DFT-LDA predicts that BaZn2Al3 [P6/mmm] has a near-Fermi-level density of states (DOS, window half-width ≈ 0.2 eV) of 0.431 states/eV per atom.
DFT-LDA predicts that WC [Cmcm] has a volume per atom of 10.9 A^3/atom. In experiments on WC (P-6m2), the volume is 10.38 Å³/atom (300 K, diffraction).
r2SCAN meta-GGA predicts that Y3Ru2Ni [P4/mmm] has a unit-cell parameter a of 3.408 Å, a c of 10.03 Å, a mass per unit volume of 7.524 g/cm³ and a ⟨dNN⟩ of 2.914 Å.
GGA-PBEsol gives Ga2Al4N5P [P3m1] (biaxially strained by +2.25% in the (11-20) plane, cell otherwise fixed) (remark: without LO-TO splitting) a highest-frequency Γ mode without LO–TO splitting of 741 cm⁻¹.
r2SCAN meta-GGA predicts that Y3Cu2Ag [P4/mmm] (lattice parameters set to Y3Au2Ag values) has a ρph(300 K) in the ab plane of 28.36 uOhm cm, a ρph(300 K) along c of 32.17 uOhm cm, a λe-ph of 0.481 and a mean free path of electrons at 300 K of 4.970 nm.
HSE06 hybrid DFT gives WCuAl [Imma] (lattice parameters set to TaCuAl values) a near-Fermi-level density of states (DOS, window half-width ≈ 0.2 eV) of 0.240 states/eV per atom.
vdW-DF-cx gives BaPt2Zn4 [I4/mmm] a volume per atom of 17.3 A^3/atom.
GGA-PBEsol gives Hf2Zr3In [P4/mmm] a bulk modulus K of 100 GPa.